Calculated properties

AgCoF3 [C2/m] | r²SCAN+U shifted to the HSE06 gap | static index of refraction (electronic only): 1.67 | electronic dielectric constant: 2.78 | 589 nm refractive index: 1.70 | long-wavelength Δn: 0.077 | birefringence at 589 nm: 0.092 | Abbe number (ν_d): 30
InZn3Pd4Sr2 [P-4m2] | DFT-r2SCAN | L*: 86 | CIELAB a* (+ red, − green): -3 | yellowness (b*): 13 | chroma (C*_ab): 13
akatoreite (Mn9Al2Si8O32H8) | r²SCAN+U | minimum hydrogen–oxygen bond distance d_min: 0.97 Å | minimum silicon–oxygen bond distance d_min: 1.60 Å | minimum aluminum–oxygen bond distance d_min: 1.88 Å | minimum manganese–oxygen bond distance d_min: 2.01 Å
ZnTe [P6422] | r²SCAN+rVV10 | Zn 3d electron count per atom (filled states): 10 | occupied Zn 3d band center relative to the valence band maximum: -7.27 eV | Te 5s electron count per atom (filled states): 1.9 | occupied Te 5s band center relative to the valence band maximum: -11.42 eV | Te 5p electron count per atom (filled states): 5.0 | occupied Te 5p band center relative to the valence band maximum: -2.77 eV
IrSi3P3 [P21] | DFT-HSE06 | computed minimum vertical gap between the valence and conduction bands: 2.26 eV | computed electronic band gap E_g with SOC included: 1.98 eV | computed SOC-corrected minimum direct gap: 2.20 eV; vs experiment: IrSi3P3 (Cm): smallest direct gap = 1.8 eV (powder, diffuse reflectance)
InPd6Y [P4/mmm] | DFT-r2SCAN | L*: 81 | CIELAB a* (+ red, − green): -3 | yellowness (b*): 0.00 | chroma (C*_ab): 3
CuPt4La2P3 [P-4m2] | DFT-r2SCAN | ΔH_f: -1.04 eV/atom
AlZnSr [Pnma] | DFT-r2SCAN | L*: 83 | CIELAB a* (+ red, − green): -4 | yellowness (b*): 8 | chroma (C*_ab): 9
Zn2Rh3Y [P6/mmm] | DFT-r2SCAN | avg. Bader vol. (Y): 15.8 Å^3 | avg. Bader vol. (Rh): 19.4 Å^3 | avg. Bader vol. (Zn): 12.6 Å^3
Tl2CuMgCl5 [Cmc21] | r²SCAN+rVV10 | computed minimum vertical gap between the valence and conduction bands: 2.17 eV | computed electronic band gap E_g with SOC included: 1.28 eV
Ga3Mn2V4C3 [C2/c] | DFT-r2SCAN | plasma energy: 2.53 eV | square root of the mean-square Fermi velocity: 2.67 ×10⁵ m/s | figure of merit ρ_0λ: 22.3 ×10⁻¹⁶ Ω m² | lowest Drude plasma frequency: 1.64 eV | maximum Drude plasma frequency: 2.89 eV | ρ_0λ along the best axis: 17.6 ×10⁻¹⁶ Ω m²
Pu3K5O12 [P-62m] | DFT-HSE06 | computed spin-resolved band gap (one channel): 3.79 eV